Calculated properties

Task: estimate the r²SCAN result for BaSrMo2O6 [P4/mmm].
Answer: largest atom-resolved magnetic moment 0.78 μB, J_s 0.00 T, abs(P(E_F)) 0.0 % and energy change from FM to the most stable non-FM ordering -112 meV per magnetic atom

Task: estimate the r²SCAN result for GdSi2 [I4_1/amd].
Answer: largest atom-resolved magnetic moment 7.08 μB, J_s 0.00 T, abs(P(E_F)) 0.0 % and energy change from FM to the most stable non-FM ordering -31 meV per magnetic atom

Task: estimate the r²SCAN result for CuMoSe2 [Cm].
Answer: largest atom-resolved magnetic moment 0.83 μB and J_s 0.00 T

Task: estimate the r²SCAN result for Ta3Co2Ni4Ga3 [I4/mmm].
Answer: largest atom-resolved magnetic moment 1.41 μB, J_s 0.00 T, abs(P(E_F)) 0.0 % and energy change from FM to the most stable non-FM ordering -15 meV per magnetic atom

Q: What does r²SCAN+U give for KNiF4 [P-62m]?
A: The largest atom-resolved magnetic moment is 0.93 μB, the J_s is 0.00 T and the energy change from FM to the most stable non-FM ordering is -63 meV per magnetic atom.

Task: estimate the r²SCAN result for FeW2N5 [C222_1].
Answer: largest atom-resolved magnetic moment 3.33 μB, J_s 0.00 T and energy change from FM to the most stable non-FM ordering -441 meV per magnetic atom

Q: What does r²SCAN give for MnZnGe [Pnma]?
A: The largest atom-resolved magnetic moment is 3.94 μB, the J_s is 0.00 T, the abs(P(E_F)) is 0.0 % and the energy change from FM to the most stable non-FM ordering is -121 meV per magnetic atom.

Q: What does r²SCAN give for Fe2VGe [Fm-3m]?
A: The largest atom-resolved magnetic moment is 1.81 μB, the J_s is 0.00 T and the abs(P(E_F)) is 0.0 %.

Q: What does r²SCAN give for La2ZrZn9 [R3m] (remark: the magnetic order is undecided)?
A: The largest atom-resolved magnetic moment is 0.80 μB, the J_s is 0.00 T, the abs(P(E_F)) is 0.0 % and the energy change from FM to the most stable non-FM ordering is 0.0 meV per magnetic atom.

Task: estimate the r²SCAN result for MnFeNiAs [Cmcm] (remark: the magnetic order is undecided).
Answer: largest atom-resolved magnetic moment 3.77 μB, J_s 0.00 T, abs(P(E_F)) 0.0 % and energy change from FM to the most stable non-FM ordering -36.6 meV per magnetic atom

Task: estimate the r²SCAN result for Mn2HfZrO6 [R3].
Answer: largest atom-resolved magnetic moment 4.09 μB, J_s 0.00 T and energy change from FM to the most stable non-FM ordering -45 meV per magnetic atom

Q: What does r²SCAN+rVV10 give for LiCoCl2 [R-3m]?
A: The largest atom-resolved magnetic moment is 1.86 μB, the J_s is 0.00 T and the energy change from FM to the most stable non-FM ordering is -3 meV per magnetic atom.

Task: estimate the r²SCAN result for CdZnCr4S8 [F-43m].
Answer: largest atom-resolved magnetic moment 2.78 μB, J_s 0.54 T and energy change from FM to the most stable non-FM ordering 1 meV per magnetic atom

Q: What does r²SCAN give for ThCr2Si2-type TlCo2S2?
A: The largest atom-resolved magnetic moment is 2.17 μB, the J_s is 0.00 T, the abs(P(E_F)) is 0.0 % and the energy change from FM to the most stable non-FM ordering is -8 meV per magnetic atom.
Measurements on it find an ordered moment of 0.82 μB (for Co, saturated moment per Co) and a net moment of 0.328 μB/atom (from the saturation magnetisation).

Q: What does PBE0 give for Fe2O(AsO4) [C2/c]?
A: The largest atom-resolved magnetic moment is 3.99 μB, the J_s is 0.00 T and the energy change from FM to the most stable non-FM ordering is -51 meV per magnetic atom.

Q: What does GGA-PBE give for Rb4EuSi2Te6 [R3]?
A: The largest atom-resolved magnetic moment is 6.87 μB, the J_s is 0.15 T and the energy change from FM to the most stable non-FM ordering is 0.0 meV per magnetic atom.

Task: estimate the r²SCAN result for Sr2Mn2CP2 [C2/m].
Answer: largest atom-resolved magnetic moment 3.57 μB, J_s 0.00 T, abs(P(E_F)) 0.0 % and energy change from FM to the most stable non-FM ordering -437 meV per magnetic atom

Q: What does r²SCAN give for La2Ni2O5 [Pbam]?
A: The largest atom-resolved magnetic moment is 1.41 μB, the J_s is 0.00 T and the energy change from FM to the most stable non-FM ordering is -133 meV per magnetic atom.

Q: What does r²SCAN+rVV10 give for KMnO2 [P2_1/m]?
A: The largest atom-resolved magnetic moment is 3.13 μB, the J_s is 0.00 T and the energy change from FM to the most stable non-FM ordering is -81 meV per magnetic atom.

Task: estimate the r²SCAN+U result for NaMn2F6 [P1] (remark: the magnetic order is undecided).
Answer: largest atom-resolved magnetic moment 3.87 μB, J_s 0.87 T, abs(P(E_F)) 100 % and energy change from FM to the most stable non-FM ordering 3.9 meV per magnetic atom

Q: What does r²SCAN+U give for NiAuF6 [P-1] (remark: the magnetic order is undecided)?
A: The largest atom-resolved magnetic moment is 1.74 μB and the J_s is 0.00 T.

Q: What does r²SCAN+rVV10 give for Li2MnBeP2 [P4/nmm]?
A: The largest atom-resolved magnetic moment is 3.64 μB, the J_s is 0.00 T and the energy change from FM to the most stable non-FM ordering is -610 meV per magnetic atom.

Task: estimate the r²SCAN result for Mn3PtB2 [Amm2].
Answer: largest atom-resolved magnetic moment 2.81 μB, J_s 0.00 T, abs(P(E_F)) 0.0 % and energy change from FM to the most stable non-FM ordering -6 meV per magnetic atom

Task: estimate the PBE+U result for FeF3 [Im-3].
Answer: largest atom-resolved magnetic moment 4.00 μB, J_s 0.00 T and energy change from FM to the most stable non-FM ordering -179 meV per magnetic atom
Experimentally, FeF3 (R-3c) has a saturation magnetisation of 0.004 T (300 K, weak net moment of antiferromagnet). Experimentally, FeF3 (pyrochlore, Fd-3m) has an ordered moment of 3.32 μB (for Fe, neutron diffraction).